Zr3NbPd2 in P4/mmm, #123 by AM05 -> computed bandgap 0.0 eV
Zn2SeTe in R3m, #160 by DFT (PBEsol) -> computed bandgap 0.5 eV; vs expt.: ZnSe0.5Te0.5 (alloy, F-43m): band gap = 2.12 eV
PbCdSn2Se4 in Pmmm, #47, +1.12% shear strain between [100] and [010] by SevenNet-0 (machine-learned potential) -> wavenumber of the lowest-lying optical phonon at the Brillouin zone centre (negative if imaginary) -56.99 cm^-1
AgCuSn in I4/mmm, #139 by PET-OMAD-S (machine-learned potential) -> incompressibility 88 GPa
LiThNSe in R-3m, +4.5% shear strain between [11-20] and [1-100] by DFT (PBEsol) (remark: without LO-TO splitting) -> highest Γ-point phonon frequency 557 cm^-1
MoSiGe in P3_212, #153 by hybrid DFT (HSE06) -> computed lowest direct bandgap 0.965 eV
GeSi3 in P-4m2, #115, +0.75% biaxial strain in the (001) plane by optPBE-vdW -> volume per atom 22 Å3/atom
Ti3TaIn2 in P4/mmm, at 10 GPa by DFT (PBEsol) -> wavenumber of the lowest-lying optical phonon at the Brillouin zone centre (negative if imaginary) 107.5 cm^-1
antifluorite sodium sulfide in Fm-3m, #225 by AM05 -> volume per atom 24 Å3/atom; vs expt.: volume = 23.39 Å³/atom (diffraction)
InPOTeSe2 in P1, #1 by hybrid DFT (HSE06) -> computed lowest direct bandgap 2.573 eV, hole effective mass (harmonic mean over directions) 1.175 mₑ, G_Hill 10.58 GPa, Hill-averaged Young's modulus 25.87 GPa, Poisson's ratio (Hill) 0.222, polycrystalline longitudinal sound velocity 2.626 km/s
TlCd2BO3BrCl in R3, #146 by DFT (r2SCAN) -> computed bandgap 3.2 eV
SrNiRuGe2 in I-4m2 by DFT (r2SCAN) -> electrical resistivity at 300 K 20 uOhm cm
barium aluminum niobate in Fm-3m, #225 by MACE-MPA-0 (machine-learned potential) -> wavenumber of the lowest-lying optical phonon at the Brillouin zone centre (negative if imaginary) 130.3 cm^-1
TiNbMoZn in P4mm, #99, -1% uniaxial strain along [001] by DFT (r2SCAN) -> average DOS within approximately ±0.2 eV of the Fermi level 0.801 states/eV per atom, average band velocity magnitude at EF 2.958 10⁵ m/s, strain energy 0.753 meV atom⁻¹, σ_uniaxial (tensile > 0) -1.702 GPa
chalcopyrite ZnSnP2 in I-42d by PET-MAD-S 1.6 (machine-learned potential) -> volume per atom 23 Å3/atom
Y2Si3 in Imm2, #44 by MACE-MPA-0 (machine-learned potential) -> wavenumber of the lowest-lying optical phonon at the Brillouin zone centre (negative if imaginary) 92.74 cm^-1
Rh3Zn in P4/mmm, on the lattice of Cu3Zn by DFT (r2SCAN) -> ⟨dNN⟩ 2.531 Å, ⟨dNN⟩ (Rh site, 12-fold coordination) 2.574 Å
gallium(III) telluride in I4_1md, #109, +1.5% biaxial strain in the (001) plane by rev-vdW-DF2 -> strain energy 2.679 meV atom⁻¹, direction-averaged in-plane stress σip (positive for tension) 0.812 GPa
MnAu4 in I4/m by r²SCAN+rVV10 -> formation enthalpy -0.2 eV/atom
Ti3Zn2Ga in P4/mmm, #123, +0.75% biaxial strain in the (001) plane by DFT (r2SCAN) -> perpendicular strain ε⊥ along the (001) normal -1.002 %
TaNbWMo in I4/mmm, #139 by DFT (r2SCAN) -> volume per atom 17 Å3/atom
Mg2SnGeN4 in Pmn2_1, #31, -0.5% uniaxial strain along [100] by DFT (r2SCAN) -> strain energy 0.250 meV atom⁻¹, σ_uniaxial (tensile > 0) -1.261 GPa
LaPdZnGa2 in F222, #22 by BEEF-vdW -> volume per atom 20 Å3/atom
AuZn5 in P-62m, #189 by WC -> average DOS within approximately ±0.2 eV of the Fermi level 0.156 states/eV per atom